| Crystal | Case | Theory | Remark | Highest Γ-point phonon frequency [cm⁻¹] | experiment |
|---|---|---|---|---|---|
| hexagonal LiO | +1.5% isotropic strain within the (0001) plane | PBEsol | without LO-TO splitting | 827 | unstrained LiO (P63/mmc): highest zone-centre phonon 788 cm⁻¹ (powder, Raman) |